Simulation summary

With PET-MAD-S 1.6 (machine-learned potential), we obtain for B4P2AsSb [Cm, #8] (remark: without LO-TO splitting) a highest Γ-point phonon frequency of 766 1/cm.
Calculations on a two-dimensional crystal of GaS (-1.6% uniaxial strain along the shortest lattice vector) with HSE06@PBE yield a theoretical electronic band gap of 3.50 eV.
In the lab, unstrained CaF2 (fluorite, Fm-3m) shows a smallest direct gap of 11.7 eV (single crystal, Γ15-Γ1 interband transition, above exciton peak, reflection spectra). Calculations on fluorite CaF2 (under biaxial strain of +0.5% in the (111) plane) with HSE06@PBE yield a theoretical direct band gap of 10.11 eV.
With DFT (PBE), we obtain for ordered Mg0.5Cd0.5S0.25Se0.25Te0.5 [Pmm2, #25] a volume of 30.6 Å³ per atom.
Experiment gives unstrained Cu2V2O7 (Fdd2) an ordered moment of 0.93 μB (for Cu, neutron diffraction). Calculations on Cu2V2O7 [C2/m, #12] (+3.38% shear, axes [100] and [010]) with PBE+U yield a maximum local spin moment of 0.660 Bohr magnetons.
As measured, unstrained SiC (3C, F-43m) has a band gap of 2.2 eV (298 K). With SCAN, we obtain for beta-SiC (under biaxial strain of +3% in the (001) plane) a theoretical electronic band gap of 1.23 eV.
With r2SCAN meta-GGA, we obtain for a two-dimensional crystal of NbS2Br2 an EA of 4.00 eV.
Measurements on CsFe2Se3 (Cmcm) find a = 9.71 Å (single crystal, 4 K, single-crystal neutron diffraction, on the paper's own axes). With DFT (PBE), we obtain for CsFe2Se3 [Cmcm] (remark: not the ground state) a lattice constant a of 10.01 Å, a unit-cell edge length c of 5.463 Å and a volumetric mass density of 4.629 g cm⁻³.
Calculations on NbNi9Ga2 [P4/mmm, #123] (under biaxial strain of +1% in the (001) plane) with LAK (remark: doubtful: the average over energy may be far from the value at the Fermi level itself, and can even change the other way) yield a density of states within about 0.4 eV of the Fermi energy of 0.520 states/eV per atom.
With r2SCAN+D3(BJ), we obtain for ordered AgZn0.5Hg0.5AsS3 [P1, #1] a theoretical direct band gap of 1.855 eV.
With DFT (PBE), we obtain for ReSeTe [P-6m2, #187] a net spin moment of 0.11 Bohr magnetons per atom.
Calculations on SiSn [R3m] with SCAN yield an electron effective mass m* of 0.14 mₑ.
With PBE+D3(BJ), we obtain for Ga6Se5S [Cm, #8] a formation energy from the elements of -0.59 eV atom⁻¹.
With SevenNet-l3i5 (machine-learned potential), we obtain for Hf3AuZn2 [P-3m1, #164] (remark: without LO-TO splitting) a highest Γ-point phonon frequency of 151 1/cm.
Experiment gives SiO2 (P3221) a volume of 12.55 Å³/atom (diffraction). Calculations on SiO2 [I41/amd, #141] with MACE-MPA-0 (machine-learned potential) yield a volume of 8.9 Å³ per atom.
With HSE06 hybrid DFT, we obtain for LuNbO4 [P-4m2, #115] a theoretical electronic band gap of 3.03 eV.
With DFT (PBE), we obtain for Mo2Cr2CN3 [P3m1, #156] (under biaxial strain of +0.5% in the (10-10) plane) (remark: doubtful) a theoretical electronic band gap of 0.00 eV.
With HSE06@PBE, we obtain for a sheet of Mo2S3Se a theoretical electronic band gap of 2.07 eV.
Calculations on PbF2 [Fm-3m, #225] with PET-OMat-S (machine-learned potential) yield a minimum optical phonon frequency ω_min at the Γ point (imaginary modes negative) of 95.86 1/cm.
When BiFeO3 (R3c) is measured, a = 5.56, c = 13.75 Å (rhombohedral perovskite, 298 K, X-ray diffraction) and the density is 8.331 g/cm³ (perovskite, from unit-cell volume). Calculations on R-phase BiFeO3 with r2SCAN meta-GGA yield a lattice constant a of 5.574 Å, a unit-cell edge length c of 13.84 Å, a volumetric mass density of 8.368 g cm⁻³ and a ⟨d_NN⟩ of 2.015 Å.
Calculations on PbSnTe2 [R-3m, #166] with DFT (PBEsol) yield a bulk modulus K of 46 GPa.
With DFT (PBE), we obtain for a two-dimensional crystal of ReSSe (with the lattice vectors of WSSe) (remark: doubtful) a vacuum work function of 4.11 eV.
Calculations on LaBiSc2O6 [P-3m1, #164] (with the lattice vectors of LaYSc2O6) with AM05 yield a theoretical direct band gap of 2.196 eV.
Calculations on Ag2CuSn [P3m1, #156] with DFT-LDA (remark: doubtful: it includes the strain energy of another functional's geometry) yield a formation energy from the elements of 0.20 eV atom⁻¹.
With RPBE, we obtain for Hf5CN4 [R-3m] a formation energy from the elements of -1.60 eV atom⁻¹.
With DFT (PBEsol), we obtain for LiCrS2 [P-3m1] (on the lattice of LiTiS2) a net spin moment of 0.75 Bohr magnetons per atom.
Calculations on In2GaP3 [P3m1, #156] with MACE-MPA-0 (machine-learned potential) yield a shear modulus (VRH average) of 31.18 GPa, a Young's modulus (Voigt–Reuss–Hill average) of 81.30 GPa, a C11 of 115.1 GPa, a C12 of 47.20 GPa, a C13 of 42.28 GPa and a C33 of 128.4 GPa.
Measurements on unstrained LiNbO3 (R3c) find a volume of 10.62 Å³/atom (300 K, diffraction). With PET-OMat-S (machine-learned potential), we obtain for LiNbO3 [C2/m, #12] (+0.8% uniaxial strain parallel to [010]) a volume of 13.1 Å³ per atom.
With MACE-MPA-0 (machine-learned potential), we obtain for Cr3Fe3Sn2 [P-6m2] a bulk modulus K of 109 GPa.
Calculations on wurtzite GeC [P63mc, #186] (pressure: 1.5 GPa) with DFT (PBEsol) (remark: without LO-TO splitting) yield a highest Γ-point phonon frequency of 762 1/cm.
Calculations on ordered Al0.5Sc0.25In0.25N [P2/m, #10] with r2SCAN meta-GGA yield a theoretical direct band gap of 2.337 eV.
Calculations on VMoSe3Te [P3m1, #156] with rev-vdW-DF2 yield a net spin moment of 0.14 Bohr magnetons per atom.